* tetragonal Fe1 Ni2 Ta1 (space group P4/mmm): PBEsol+SOC net spin moment 0.20 μB per atom
* FePt4PdP (space group P4/mmm): N12 net spin moment 0.00 μB per atom
* rhombohedral Hf1 O6 Si1 Sn2 (space group R3): hybrid DFT (HSE06) computed smallest direct gap 4.176 eV
* rhombohedral C3 Fe4 O1 (space group R3̄m): DFT (r2SCAN) theoretical density 6.806 g cm⁻³, mean NN distance 1.980 angstrom, lattice parameter along the a axis 2.864 angstrom, c lattice constant 28.38 angstrom, average nearest-neighbor distance at the 6-coordinate Fe site 2.037 angstrom
* tetragonal Ca1 Cs1 P1 (space group P4/nmm): DFT (r2SCAN) E_form -0.98 eV atom⁻¹
* cubic Mg1 Sr1 (space group Pm3̄m): WC electronic DOS in a window of about ±0.2 eV centered on the Fermi energy 0.909 states/eV per atom, Fermi-surface average of v_F 4.665 10⁵ m/s
* orthorhombic O6 Si2 Sn1 (space group C222), under biaxial strain of +2.4% in the (001) plane: HSE06@PBE computed E_gap 5.19 eV
* tetragonal Nb5 Si3 (space group I4/mcm): MACE-MPA-0 (machine-learned potential) mean atomic volume 16.1 A^3/atom [observed: volume 15.91 Å³/atom (diffraction)]
* trigonal Ba3 Fe2 O9 Pb1 (space group P3̄m1): SevenNet-l3i5 (machine-learned potential) (remark: not the ground state) elastic tensor component C44 51.35 GPa, Hill-averaged Poisson ratio 0.294, longitudinal sound velocity v_l (polycrystalline) 5.268 km/s, S-wave velocity of the polycrystalline material 2.845 km/s, θ_D from elastic constants 390.6 K
* tetragonal Au1 W1 Zr2 (space group P4/mmm): DFT (r2SCAN) elastic tensor component C13 121.0 GPa, elastic tensor component C33 182.0 GPa, elastic tensor component C44 48.86 GPa, Hill-averaged Poisson ratio 0.366, longitudinal sound velocity v_l (polycrystalline) 4.193 km/s, S-wave velocity of the polycrystalline material 1.929 km/s
* monoclinic Al3 S1 Se2 (space group C2/m), ordered variant in C2/m: hybrid DFT (HSE06) (remark: doubtful: it includes the strain energy of another functional's geometry) E_form -0.46 eV atom⁻¹
* Ba7Bi3S2 (space group I4/mmm): DFT (r2SCAN) mean atomic volume 43.7 A^3/atom
* monoclinic La7 O12 Y1 (space group Pm), P = 12 GPa: DFT-PBEsol computed smallest direct gap 2.485 eV
* Mn4HgO5 (space group I4/m), spins alternating (001) planes: DFT-PBEsol mean atomic volume 11.6 A^3/atom
* tetragonal Cr1 Ni9 Ru2 (space group P4/mmm): DFT (r2SCAN) S-wave velocity of the polycrystalline material 3.232 km/s, θ_D from elastic constants 475.7 K
* monoclinic As4 Hf2 Pd4 Ti1 (space group Pm): DFT-PBEsol computed E_gap 0.00 eV